Computed values

WNi [P4/mmm], -3.6% biaxial strain in the (001) plane
functional: DFT (PBEsol)
mean Fermi speed: 4.048 10⁵ m/s
E_strain: 41.94 meV atom⁻¹
⟨σ∥⟩ (tension positive): -14.93 GPa

tetragonal TiNbRu2 [P4/mmm]
functional: DFT (r2SCAN)
mean density of states in a window of roughly ±0.2 eV centred on EF: 0.695 states/eV per atom
mean Fermi speed: 3.677 10⁵ m/s

monoclinic W4SeS7 [Cm]
functional: optB88-vdW
calculated electronic band gap: 0.97 eV

chalcopyrite cadmium silicon arsenide
functional: MS2
average volume per atom: 23.7 A^3/atom

HfNb5N6 [C2/m]
functional: MACE-MPA-0 (machine-learned potential)
G_Hill: 96.15 GPa
VRH Young's modulus: 259.6 GPa
isotropic Poisson ratio (VRH): 0.350
longitudinal wave velocity of the polycrystalline aggregate: 6.810 km/s
polycrystalline transverse sound velocity: 3.274 km/s
elastic Debye temperature θD: 489.6 K

tetragonal SnGeSi6 [P-42m], at 1.5 gigapascals
functional: GFN1-xTB (tight binding)
average volume per atom: 22.9 A^3/atom

open-framework silicon (Si24)
functional: DFT (r2SCAN)
average volume per atom: 21.7 A^3/atom
measured: Si (Fd-3m): volume = 20.02 Å³/atom (298 K, diffraction)

orthorhombic CuInF4 [Cmmm]
functional: PBE+U
highest spin magnetic moment among all atomic sites: 0.132 μ_B

SrAl2ZrO6 [P4/mmm], at 8 GPa
functional: DFT (PBE)
harmonic average of the effective mass of holes over crystal directions: 0.780 m₀

trigonal InScN2 [P3m1]
functional: DFT-LDA
calculated direct band gap: 1.467 eV

Ga5In3N8 [P3m1]
functional: DFT (PBE)
heat of formation: -0.16 eV per atom

orthorhombic NbV2Si6 [C222], at 6 gigapascals
functional: LDA (VWN)
mean density of states in a window of roughly ±0.2 eV centred on EF: 0.481 states/eV per atom

LiCoSi2O6 [Cc]
functional: DFT (r2SCAN)
highest spin magnetic moment among all atomic sites: 3.030 μ_B

rhombohedral Ru4GeSi3 [R3]
functional: PET-OMat-S (machine-learned potential)
elastic modulus C44: 74.90 GPa

chalcopyrite copper indium diselenide, ε_biax = -0.5% in the (110) plane
functional: DFT (PBE)
calculated electronic band gap: 0.00 eV
measured: CuInSe2 (chalcopyrite, I-42d): band gap = 1.05 eV (p-type)

AlB5N5P [Cm], +1.5% shear strain between [100] and [010]
functional: PBE+D3(BJ)
avg. NN distance rNN: 1.517 angstrom
minimum distance from N to its nearest neighbors: 1.430 angstrom
first-shell N bond distance (max.): 1.475 angstrom

triclinic Ge2BiSbTe5 [P1]
functional: DFT (r2SCAN)
average volume per atom: 33.3 A^3/atom

tetragonal Zr2N2O [I4/mmm]
functional: DFT (r2SCAN)
elastic Debye temperature θD: 398.8 K

rock-salt yttrium monoselenide [Fm-3m], ε_biax = -3% in the (001) plane
functional: MACE-MPA-0 (machine-learned potential)
remark: without LO-TO splitting
maximum zone-center phonon frequency (no LO-TO splitting): 210 cm^-1

zinc-blende ZnS
functional: B3PW91
calculated direct band gap: 3.580 eV
measured: band gap = 3.68 eV (cubic, 298 K)

tetragonal Mn2TlS2 [I4/mmm]
functional: DFT-LDA
magnetic moment: 0.18 μ_B/atom

monoclinic Al8Se5S3 [Cm]
functional: PET-OMat-S+D3(BJ) (machine-learned potential)
heat of formation: -0.74 eV per atom

trigonal lithium thioindate [P3m1]
functional: PET-MAD-S 1.6 (machine-learned potential)
heat of formation: -1.07 eV per atom

orthorhombic Mn4NiZn5 [Cmmm], ε_biax = +3% in the (001) plane
functional: DFT (PBE)
magnetic moment: 1.14 μ_B/atom

rhombohedral PbHgSSe [R3m]
functional: PET-OMAD-S (machine-learned potential)
remark: without LO-TO splitting
maximum zone-center phonon frequency (no LO-TO splitting): 192 cm^-1

rock-salt magnesium selenide [Fm-3m]
functional: DFT (r2SCAN)
average volume per atom: 20.4 A^3/atom

trigonal Nb2Mo2S5Se3 [P3m1]
functional: DFT-LDA
remark: doubtful
mean density of states in a window of roughly ±0.4 eV centred on EF: 0.381 states/eV per atom

trigonal titanium dioxide [P3_221], ε_biax = +1.6% in the (0001) plane, all other strains zero
functional: PET-OMAD-S (machine-learned potential)
remark: without LO-TO splitting
maximum zone-center phonon frequency (no LO-TO splitting): 935 cm^-1
measured: unstrained TiO2 (rutile, P42/mnm): highest zone-centre phonon = 826 cm⁻¹ (single crystal, B2g mode)

tetragonal Fe3Co3Ni4 [P4mm], uniaxial strain ∥ [001]: -2%
functional: DFT (PBE)
mean lateral strain ε_lat: 0.707 %

monoclinic RuPd3Si8 [C2/m], at 4.5 gigapascals
functional: DFT (PBEsol)
calculated electronic band gap: 0.00 eV

Cs4NaLiSb2Cl12 [I4/mmm], -3% uniaxial strain along [001]
functional: DFT (PBEsol)
E_strain: 4.962 meV atom⁻¹
uniaxial stress (tension positive): -1.840 GPa

SnC7 [R3]
functional: DFT (PBE)
remark: without LO-TO splitting
maximum zone-center phonon frequency (no LO-TO splitting): 1034 cm^-1